Computed values

rock-salt YN (Fm-3m), +3.38% shear strain between [001] and [110] / HSE06 hybrid DFT / theoretical smallest direct gap 1.455 eV / energy relative to the unstrained cell 7.058 meV/atom / shear stress 4.601 GPa; vs experiment: unstrained YN (Fm-3m): smallest direct gap 1.45 eV (powder, optical absorption edge)
LiSbO3 (R-3c) / PBEsol+U / theoretical smallest direct gap 2.167 eV